Compound  Symmetry  System  Method  Remark  Calculated minimum direct band gap [eV]  experiment
Sm4GaSbS9  Aea2  -  revPBE  4f levels left out  2.24  band gap 2.23 eV (orthorhombic)
P-phase sodium niobate  -  -  LAK  -  3.28  smallest direct gap 4.45 eV (295 K, spectroscopic ellipsometry)
Rb$_{3}$Sb$_{2}$Br$_{9}$  P$\bar{3}$m1  structure from r2SCAN with the rVV10 vdW correction  evGW0  -  3.29  optical gap 2.48 eV
grossular garnet Al$_{2}$Ca$_{3}$Si$_{3}$O$_{12}$  -  -  HSEsol  -  7.12  -